Formula  Symmetry  Case  Theory  Remark  Result  expt.
EuIr4B4  P42/n  151Eu Mössbauer effect  r2SCAN  -  isomer shift against EuF3 (Eu) -7.9 mm/s; quadrupole coupling (Eu) 15.45 mm/s; field gradient Vzz (Eu) 12.3 ×10²¹ V/m²; field gradient's asymmetry (Eu) 0.01  -
Ba3MnMo2O9  C2  -  r²SCAN+U  -  elastic constant (C11) 234 GPa; elastic constant (C12) 85.0 GPa; elastic constant (C13) 79.5 GPa; elastic constant (C22) 235 GPa; elastic constant (C23) 79.8 GPa; elastic constant (C33) 232 GPa  -
CsTl2PBr6  R3m  -  r²SCAN+rVV10 shifted to the HSE06 gap  -  onset of direct absorption at 1 per μm 3.15 eV; computed onset above band gap 0.26 eV; onset of direct absorption at 10 per μm 3.18 eV; direct absorption at 589 nm 0.00 per μm; efficiency of an ideal solar cell 0.5 μm thick by direct absorption 2.8 %  -
Tl2AcMnO6  P1  -  r2SCAN  -  nearest neighbours (Mn–O) 1.90 Å; nearest neighbours (Tl–O) 2.17 Å; nearest neighbours (Ac–O) 2.42 Å  -
KAg3TiS4  P-43m  -  r²SCAN+rVV10  -  energy above hull 9 meV/atom; cohesive energy 3.92 eV/atom; density 3.91 g/cm³  -
CaPd6Al12  R-3m  -  r2SCAN  -  mean interband ε2 from 800 to 2500 nm 38  -
Pd2Zn5  P4/mbm  -  r2SCAN  -  states at the Fermi level per eV per atom of its element (Pd 4d) 0.24; states at the Fermi level per eV per atom of its element (Zn 3d) 0.006  -
Sc2Mn2Zn15  R-3m  -  r2SCAN  -  formation energy -0.19 eV/atom  -
Gd2V2O7  Fd-3m  -  r²SCAN+U  -  electron density of states mass 0.57 m_e; effective density of conduction states at 300 K 1.1e+19 per cm³; distance to the next conduction band of its spin 0.00 eV; distance to the conduction bottom of the other spin 1.03 eV; hole mass 10 m_e; hole density of states mass 15 m_e  -
Cs2GeCl5F  I4mm  -  r²SCAN+rVV10  -  electron effective mass 0.68 m_e  -
C9H13NO5  P-1  -  r²SCAN+rVV10  -  formation energy -0.36 eV/atom  -
Pd8Sn2As  P4/mmm  -  r2SCAN  -  electrons per atom (filled shells, Pd 4d) 9.3; band centre from the Fermi level (filled shells, Pd 4d) -3.27 eV; electrons per atom (filled shells, Sn 5s) 1.4; band centre from the Fermi level (filled shells, Sn 5s) -7.99 eV; electrons per atom (filled shells, Sn 5p) 2.5; band centre from the Fermi level (filled shells, Sn 5p) -4.46 eV  -
Y3AuC2  P63/mmc  -  r2SCAN  -  mean Bader basin volume (Y) 14.8 Å³; mean Bader basin volume (Au) 31.3 Å³; mean Bader basin volume (C) 20.4 Å³  -
strontium ferrate(IV)  C2221  -  r²SCAN+U  -  distance to the next valence band of its spin 0.39 eV  -
Cs2LiPuF6  Fm-3m  -  r2SCAN  -  magnetic moment 0.50 μB/atom  -
WP4O13  P-1  -  r²SCAN+rVV10  -  elastic constant (C44) 12.6 GPa; elastic constant (C55) 14.8 GPa; elastic constant (C66) 60.1 GPa; elastic constant (C14) 1.4 GPa; elastic constant (C15) -1.4 GPa; elastic constant (C16) -18.5 GPa  -
Tl3YSc2Te6  C2/m  -  r²SCAN+rVV10  -  electrons per atom (filled shells, Tl 6s) 1.9; band centre from the valence band top (filled shells, Tl 6s) -5.75 eV; electrons per atom (filled shells, Tl 6p) 1.0; electrons per atom (filled shells, Y 4d) 1.9; electrons per atom (filled shells, Sc 3d) 1.7; band centre from the valence band top (filled shells, Sc 3d) -2.93 eV  -
Sc2V4Al3C3  C2/c  -  r2SCAN  -  states at the Fermi level per eV per atom of its element (Sc 3d) 0.65; states at the Fermi level per eV per atom of its element (V 3d) 1.20; states at the Fermi level per eV per atom of its element (Al 3p) 0.16; states at the Fermi level per eV per atom of its element (C 2p) 0.071  -
Pd3Cu  I4/mmm  -  r2SCAN  -  elastic constant (C11) 210 GPa; elastic constant (C12) 166 GPa; elastic constant (C13) 159 GPa; elastic constant (C33) 219 GPa; elastic constant (C44) 81.1 GPa; elastic constant (C66) 82.1 GPa  -
RbBiCo2Cl8  R-3  -  HSE06  -  computed band gap 4.07 eV  -
RbPdI2Br6  P1  -  HSE06  -  computed least direct gap 1.27 eV  -
Li4Pu3SbS8  R-3m  -  r2SCAN  -  effective density of valence states at 300 K 1.3e+21 per cm³; distance to the next valence band of its spin 0.00 eV; distance to the valence top of the other spin 0.65 eV  -
CeMg  P4/mmm  -  r2SCAN  -  reflectance (450 nm) 54 %; reflectance (550 nm) 57 %; reflectance (633 nm) 55 %; reflectance (650 nm) 56 %  -
dibismuth tetroxide  C2/c  -  HSE06  -  computed least direct gap 2.42 eV; computed band gap with spin-orbit coupling 2.34 eV; computed least direct gap with spin-orbit coupling 2.41 eV  optical gap = 2.0 eV (at an unstated temperature), band gap = 2.0 eV (powder)
MgPt5Au2  I4/mmm  -  r2SCAN  -  colour CIELAB (L*) 85; colour CIELAB (a*) 1; colour CIELAB (b*) 2; colour CIELAB (C*) 3  -
Ba2Pt4Sn3As  P-4m2  -  r2SCAN  -  permittivity at 633 nm (ε1) -8.6; permittivity at 633 nm (ε2) 13  -
SrCaTi2O6  Cmcm  -  r2SCAN  -  shear modulus 110 GPa; Young's modulus 276 GPa; Poisson ratio 0.26; density 4.59 g/cm³; hydrostatic bulk modulus 188 GPa; universal anisotropy index 0.07  -
Ag2PuO4  Cmmm  -  r²SCAN+U  -  magnetisation 0.18 T  -
Cs2NbBrCl6  P-1  -  HSE06  -  computed band gap 1.53 eV  -
Fe2Rh  I4/mmm  -  r2SCAN  metallic, and in good metals electrons carry most of the heat  bulk over shear modulus 2.19; longitudinal sound speed 5.92 km/s; transverse sound speed 3.15 km/s; mean sound speed 3.52 km/s; Debye temperature 448 K; minimum lattice thermal conductivity 1.2 W/(m K)  -
IrSF  R3m  -  r²SCAN+rVV10 shifted to the HSE06 gap  -  computed onset above band gap 0.96 eV; onset of direct absorption at 10 per μm 3.45 eV; direct absorption at 589 nm 0.00 per μm; efficiency of an ideal solar cell 0.5 μm thick by direct absorption 1.4 %  -
Ca3PuO6  R-3  -  r2SCAN  -  hole mass (in the ab plane) 20 m_e; hole mass (along c) 23 m_e  -